formula; space group; case; functional; remark; result; expt.
Na₃OCl; Pm3̄m; (111) biaxial strain, ε = +1%; GGA-PBEsol; -; "lattice constant a 4.502 Å; density 2.192 g/cm³; mean distance to the nearest neighbour 2.434 Å; shortest distance from O to its first shell of neighbours 2.251 Å; longest distance from O to its first shell of neighbours 2.251 Å; strain normal to the (111) plane -0.682 %"; unstrained Na3OCl (Pm-3m): a = 4.5 Å
MgSnZn₂O₄ (magnesium tin zinc oxide); P4̄2m; uniaxial strain ∥ [001]: +1.6%, transverse dimensions constant; GGA-PBE; doubtful; hole mass (harmonic mean over directions) 1.720 m_e; -